| Formula | Symmetry | System | Functional | Calculated band gap Eg [eV] | expt. |
|---|---|---|---|---|---|
| monoclinic VCrH | Cm | ε_biax = +4.5% in the (001) plane | PW91 | 0.00 | - |
| orthorhombic GeS | Cmcm | using the GeSe cell parameters | GW (G₀W₀@PBEsol) | 1.52 | unstrained GeS (Pnma): band gap 1.6 eV |
| 3R-MoSe2 | R3m | ε_biax = -2% in the (0001) plane | LDA | 0.82 | MoSe2 (R3m): optical gap 1.54 eV (nanostructure, 1 layer, photoluminescence) |
| trigonal ordered WReS3.5Se0.5 | P3m1 | - | r2SCAN | 0.00 | - |